formula	symmetry	case	theory	remark	result	expt.
Zr₃SSe₅	P3m1, no. 156	-	r2SCAN+D3(BJ)	-	unit-cell parameter a 3.768 Å; c 18.35 Å; calculated density 5.154 g cm⁻³; mean NN distance 2.661 Å; smallest first-neighbour distance of zirconium 2.569 Å; longest Zr bond length in the first coordination shell 2.701 Å	-
Zn4STe3	R3m	-	HSE06	-	calculated minimum direct energy gap 1.419 eV	-
LuMoO₄Cl	P1̄, no. 2	-	HSE06	-	atomic volume 16.9 Å3/atom	-
Ag₂PS₃ (silver hexathiohypodiphosphate)	Imm2, no. 44	-	r2SCAN	-	atomic volume 21.4 Å3/atom	Ag2PS3 (P212121): volume 20.21 Å³/atom (diffraction)
D019 Zr₃Al	-	-	HSE06	-	electronic density of states near the Fermi level (within about 0.2 eV) 0.467 states/eV per atom	-
Mg₂RhAl₃	R3̄m, no. 166	-	r2SCAN	-	unit-cell parameter a 5.275 Å; c 12.44 Å; calculated density 3.865 g cm⁻³; mean NN distance 2.706 Å	-
Ca₂LaNbO₆	R3, no. 146	at 4 GPa	optB88-vdW	-	atomic volume 14.1 Å3/atom	-
MgBe₄SSe₄	I4̄m2, no. 119	-	LDA	doubtful: it includes the strain energy of another functional's geometry	ΔEf -0.92 eV atom⁻¹	-
Sc₃GeSe₂	Immm, no. 71	+3% uniaxial strain along [100], other dimensions held	LDA	-	electronic density of states near the Fermi level (within about 0.2 eV) 0.374 states/eV per atom; ΔE vs. the undeformed cell 8.581 meV/atom; uniaxial tensile stress (negative in compression) 4.542 GPa	-
CdHfSb	P4/nmm, no. 129	on the lattice of ZnHfSb	PBEsol	without LO-TO splitting	highest optical phonon frequency at Γ 209 cm^-1	-
RaMgBiH	P3m1, no. 156	-	HSE06	-	electron band mass 0.22 m_0	-
WNiCu2	P4mm	-	MACE-MPA-0 (machine-learned potential)	-	elastic tensor component C44 108.8 GPa; Poisson's ratio (Voigt–Reuss–Hill average) 0.346; longitudinal wave velocity of the polycrystalline aggregate 4.694 km s⁻¹; polycrystalline shear wave velocity 2.277 km s⁻¹; θD^el 325.4 K	-